Calculated properties

PBEsol run on NaNiO2 (Cmcm), spins ferromagnetic finished: volume = 9.8 Å³ per atom; vs measured: NaNiO2 (C2/m): volume 9.98 Å³/atom (diffraction)
PBE+D4 run on Al4PAs2Sb (Pmm2), uniaxial [100] strain of +2.4% finished: volume = 23.8 Å³ per atom
WC run on Ta (Fm-3m) finished: volume = 18.3 Å³ per atom; vs measured: Ta (P-421m): volume 18.44 Å³/atom (295 K, diffraction)
LDA run on cubic perovskite PbSnO3 (Pm-3m) finished: volume = 13.2 Å³ per atom; vs measured: PbSnO3 (Fd-3m): volume 15.39 Å³/atom (diffraction)
PBEsol run on Sr3HfZr2O9 (P4/mmm), +1% uniaxial strain along [001] finished: volume = 14.1 Å³ per atom
r2SCAN+D3(BJ) run on 3R-TaS2 finished: volume = 19.4 Å³ per atom; vs measured: TaS2 (Fmm2): volume 35.06 Å³/atom (diffraction)
PET-OMat-S (machine-learned potential) run on Ti3C2Al (P6_3/mmc) finished: volume = 12.8 Å³ per atom
PBE run on Y4Ni9Ge5 (R-3m) finished: volume = 15.3 Å³ per atom
MACE-MPA-0 (machine-learned potential) run on Ba2TiSnO6 (P4/mmm) finished: volume = 13.8 Å³ per atom
PBE+D3(BJ) run on CdZn2Te3 (P6_3mc) finished: volume = 30.0 Å³ per atom
WC run on zinc-blende BeO finished: volume = 6.9 Å³ per atom; vs measured: BeO (P63mc): volume 6.90 Å³/atom (diffraction)
PET-MAD-S 1.6 (machine-learned potential) run on VWSi2 (Pmmm) finished: volume = 13.4 Å³ per atom
PBEsol run on WTeReSe9 (P3m1) finished: volume = 24.7 Å³ per atom
PET-OMAD-S (machine-learned potential) run on fluorite-type SiO2 (Fm-3m) finished: volume = 7.8 Å³ per atom; vs measured: SiO2 (P3221): volume 12.54 Å³/atom (diffraction)
vdW-DF-C09 run on In4Te2SeS (P3m1) finished: volume = 31.6 Å³ per atom
PET-OMat-S (machine-learned potential) run on hcp Al, +1% isotropic strain within the (0001) plane finished: volume = 16.7 Å³ per atom; vs measured: unstrained Al (Fm-3m): volume 16.41 Å³/atom (diffraction)
r2SCAN run on CdVO3 (Cmcm), started as Cmcm finished: volume = 16.3 Å³ per atom; vs measured: CdVO3 (Pnma): volume 13.39 Å³/atom (diffraction)
PBEsol run on Ba2RuPbO6 (P4/mmm) finished: volume = 14.6 Å³ per atom
PET-OMat-S (machine-learned potential) run on MnCoNi6 (P4/mmm), -0.8% isotropic strain within the (001) plane finished: volume = 11.0 Å³ per atom
LDA run on Be3MnCoZn3 (P-4m2) finished: volume = 10.2 Å³ per atom
rigid-ion Morse (force field) run on GeSi2O6 (C222), +2.25% isotropic strain within the (001) plane finished: volume = 15.1 Å³ per atom
GFN1-xTB (tight binding) run on SiGe3C4 (P-43m), -1.5% isotropic strain within the (111) plane finished: volume = 11.8 Å³ per atom
r2SCAN run on KScZr2O6 (Amm2) finished: volume = 14.1 Å³ per atom
PET-MAD-S 1.6 (machine-learned potential) run on Ta4CN (P312), -1.6% isotropic strain within the (11-20) plane finished: volume = 13.3 Å³ per atom